tetragonal PbHfO₃ (I4/m, tetragonal) by HSE06 → formation energy from the elements -2.5 eV atom⁻¹
beta-Li₂SnO₃ by HSE06 → theoretical band-gap energy 5.2 eV
monoclinic Ca₇MnV₈O₁₆ (C2, monoclinic) by HSE06 → formation energy from the elements -2.7 eV atom⁻¹
MnPt6Zn5 (Cmmm), (111) surface by r²SCAN → surface formation energy 1.8 J m⁻²
rhombohedral Pr₂TeS (R3m, rhombohedral), (01-12) surface by r²SCAN (remark: on the Pr side of (01−12), next to Pr) → H₂ dissociation barrier relative to the adsorbed molecule at the r2SCAN level 0.11 eV, r2SCAN energy of H₂ fragments coadsorbed on neighboring sites -1.41 eV, E_TS for H₂ dissociation in r2SCAN -0.14 eV
monoclinic In₄SiO₈ (C2/m, monoclinic), (111) surface by r²SCAN → surface formation energy 0.2 J m⁻²
eulytine (Bi₄Si₃O₁₂) by HSE06 → theoretical lowest direct bandgap 5.46 eV, theoretical E_gap with SO coupling 4.82 eV, crystallographic density D_x 6.65 g/cm^3, energy above the convex hull of competing phases -32 meV per atom [observed: optical gap 4.35 eV (single crystal, transmission cut-off wavelength), density 6.8 g/cm³ (single crystal)]
K3Ta(O2)4 (I-42m) by PBEsol → incompressibility 34 GPa
Sr7CaTi12O32 (Cm) by HSE06 → theoretical band-gap energy 4.5 eV
orthorhombic Sr₂Au₃Sb (Fmmm, orthorhombic), (111) surface by r²SCAN → E_ads(H) from r2SCAN -0.069 eV, r2SCAN E_ad(CO) -0.45 eV, atomic hydrogen adsorption energy minus CO adsorption energy from the r²SCAN meta-GGA 0.38 eV
rhombohedral Sr₃Ga₂O₆ (R3c, rhombohedral) by r²SCAN → volume 16 A^3/atom
LiCuSe2 (Pnnm), (010) surface by HSE06, as a correction to r2SCAN+rVV10 → IP_HSE06 5.54 eV, E_vac − E_CBM (HSE06, most stable face) 5.11 eV
Fe3GaSi2 (P-3m1), (0001) surface, no spin by r²SCAN → surface formation energy 2.5 J m⁻²
hexagonal TaSe₂ (P-6m2, hexagonal) by r2SCAN+D4 → volume 23 A^3/atom [observed: TaSe2 (P63/mmc): volume 21.67 Å³/atom (diffraction)]
monoclinic Sr₁₅AgCu₈O₂₄ (C2, monoclinic) by r2SCAN+U → magnetization M 0.0 μ_B/atom
monoclinic KLaCr₂O₈ (P2₁/c, monoclinic) by r2SCAN+U → shear modulus G 22 GPa, Young's modulus 56 GPa
orthorhombic SrZnO₂ (Pnma, orthorhombic) by HSE06 → theoretical lowest direct bandgap 3.84 eV [observed: SrZnO2 (Pnma): band gap 3.95 eV (nanostructure, optical absorption edge)]
perovskite HoVO₃, (121) surface by r2SCAN+U → E_ads (NH₃, metal/metalloid ion site) -1.38 eV
tetragonal Al₄C₂SeS (I-4, tetragonal), nitrogen replacing sulfur by the study of a defect (r2SCAN, against HSE06's band edges, with one trapped carrier's self-interaction removed) → ΔH_f of the defect at E_F = E_VBM + E_g/2 in its most favorable growth limit 2.61 eV, defect formation energy E_f (most stable site, E_F at mid-gap, growth conditions favoring the defect) 2.61 eV
Pd2Bi3Te (P-3m1) by r2SCAN+rVV10 → shear modulus G 17 GPa, Young's modulus 46 GPa
tetragonal HfNbSb (I4/mmm, tetragonal), (001) surface by the study of adsorption in the RPA (on RPBE's orbitals and structures) → E_top − E_other for CO (RPA, most favorable other site) -0.44 eV
Mo3Zn3N (Fd-3m), interstitial C by r²SCAN → binding energy E_b of one inserted C atom -1.19 eV, effective volume of one added carbon atom 7.1 Å^3, M_tot(host cell + one C atom) − M_tot(host cell) 0.00 μ_B
monoclinic ZnBiSb (C2/m, monoclinic) by r2SCAN+rVV10 → magnetization M 0.0 μ_B/atom
Rb2SnO2 (P-1) by r2SCAN+rVV10 → crystallographic density D_x 4.47 g/cm^3, energy above the convex hull of competing phases -12 meV per atom, cohesive energy of the solid 3.71 eV atom⁻¹